Computed values

[DFT-r2SCAN] tetragonal BaSn₂Bi (P4/mmm): ΔEf = -0.40 eV/atom
[DFT-r2SCAN] rhombohedral Na₇SbS₆ (R3): calculated Kane energy parameter of the lowest vertical band-to-band transition = 0.24 eV
[DFT-r2SCAN] orthorhombic CaPbTi₂O₆ (Pmc2₁): average volume per atom = 11.9 Å^3/atom
[DFT-r2SCAN] tetragonal ZrAu₂Zn (P4/mmm): theoretical density = 13.02 g/cc, atomisation energy per atom = 3.95 eV/atom
[DFT-r2SCAN] orthorhombic NiSi₂P₃ (Imm2): fully quasi-harmonic mean linear thermal expansivity at T = 300 K computed with r2SCAN = 4.3 ppm/°C, fraction of the positive contribution to thermal expansion canceled by modes with negative Grüneisen parameters at 300 K (r2SCAN) = 19 %
[DFT-PBE] rhombohedral YHBr (R3̄m), wavelength: 633, thickness: 10: fraction of incident solar radiation absorbed by a flat surface = 71 %, luminous transmittance T_lum at a film thickness of 10 nm = 52 %, width of the hyperbolic energy window = 0.22 eV
[r2SCAN+rVV10] cubic KLiBr₂ (Fd3̄m): average volume per atom = 27.1 Å^3/atom
[DFT-PBEsol] CaRh2P2 (I4/mmm): average volume per atom = 15.3 Å^3/atom
[DFT-HSE06] tetragonal KCuMnS₂ (I4̄m2): calculated smallest direct gap = 3.04 eV
[DFT-r2SCAN] tetragonal Pb₂OF₂ (P4₂/nmc): ΔEf = -2.05 eV/atom
[DD-r2SCANH with spin-orbit coupling] macedonite (PbTiO₃): calculated energy gap = 3.39 eV
[DFT-r2SCAN] orthorhombic Y₃GaO₆ (Cmc2₁): maximum eigenvalue of the hole effective-mass tensor = 15.61 m_e, vertical energy spacing from the valence band edge to the next band below = 0.20 eV, minimum energy separation to the next conduction band for states near the CBM = 0.85 eV, smallest energy separation to the next band among states near the valence band maximum = 0.10 eV, absolute CBM offset between spin channels = 0.00 eV, depth of the highest opposite-spin valence state below the valence band maximum = 0.00 eV
[DFT-HSE06] triclinic PbHB₂O₄F (P1): calculated energy gap = 5.64 eV
[DFT-r2SCAN] cubic Ac₂Ge₃O₉ (I23): theoretical density = 7.34 g/cc, energy above the convex hull of competing phases = 81 meV/atom, atomisation energy per atom = 5.69 eV/atom
[DFT-r2SCAN] tetragonal MgNiGa₅ (P4/mmm): average volume per atom = 16.2 Å^3/atom
[DFT-PBEsol] orthorhombic NaLiMoO₄ (Imma): theoretical density = 3.73 g/cc
[DFT-HSE06] rhombohedral ScGeO₂N (R3m): calculated smallest direct gap = 3.69 eV
[DFT-r2SCAN] cubic CuNi₃O₄ (Pm3̄m): average volume per atom = 9.1 Å^3/atom
[the Bethe-Salpeter equation (on r2SCAN's bands)] orthorhombic Na₂(NH₂)Br (Cmm2): Eb^BSE (lowest singlet exciton) = 0.743 eV, energy offset ΔE of the lowest optically bright exciton from the lowest singlet state = 0.000 meV, total oscillator strength per unit volume of the lowest-energy bright exciton = 1.23 per nm³, f_osc (first bright exciton, optimal polarization) = 3.7 per nm³, exciton singlet–triplet splitting = 233.1 meV
[r2SCAN, from the optical spectrum] Lu2B (P-3m1): Drude plasma frequency = 2.81 eV
[DFT-r2SCAN] NaScSi₂O₆ pyroxene: average volume per atom = 11.4 Å^3/atom; vs lab value: volume = 11.38 Å³/atom (diffraction)
[DFT-r2SCAN] LiBF4 (I41/amd): calculated smallest direct gap = 10.11 eV
[r2SCAN+rVV10] hexagonal Be₃TiN₃ (P6̄m2): width of the hyperbolic energy window = 0.00 eV, CIELAB chroma = 0.00, L* colour parameter = 62, color coordinate a* = 0.00, b* (yellowness/blueness) = 0.00, fraction of incident solar radiation absorbed by a flat surface = 73 %
[G0W0 with spin-orbit coupling] BeGa2Te4 (I-4): calculated energy gap = 1.63 eV